Comparing methods with experiment: lattice constant c

Th2In (I4/mcm): calculated: DFT-r2SCAN 6.002 Å | measured: 6.113 Å (CuAl2 type)
SmOBr (P4/nmm): calculated: rev-vdW-DF2 7.633 Å; DFT-PBEsol 7.946 Å | measured: 7.909 Å (PbFCl type); 7.914 Å (powder X-ray diffraction)
alpha-Si3N4 (P31c): calculated: DFT-r2SCAN 5.619 Å; DFT-PBEsol 5.635 Å; DFT-HSE06 5.61 Å; DFT (LDA) 5.599 Å; DFT-PBE 5.662 Å | measured: 5.613 Å (α); 5.61 Å (nierite (α), electron diffraction); 5.615 Å (α); 5.618 Å (α, 298 K)
ThRh2 (P63/mmc): calculated: DFT-r2SCAN 5.927 Å | measured: 5.849 Å (Ni2In type)
Ba3Si4 (P42/mnm): calculated: DFT-r2SCAN 11.9 Å; DFT-PBEsol 11.8 Å | measured: 11.832 Å
CaNi12B6 (R-3m): calculated: DFT-PBE 7.379 Å | measured: 7.407 Å (diffraction)
ThPS (P4/nmm): calculated: DFT-r2SCAN 8.22 Å | measured: 8.178 Å (295 K, X-ray diffraction)
beta-Ge3N4 (P63/m): calculated: DFT (LDA) 3.064 Å; PBE0 3.078 Å; DFT-PBEsol 3.084 Å; DFT-PBE 3.114 Å; DFT-HSE06 3.078 Å | measured: 3.077 Å (β); 3.074 Å (β); 3.078 Å (β)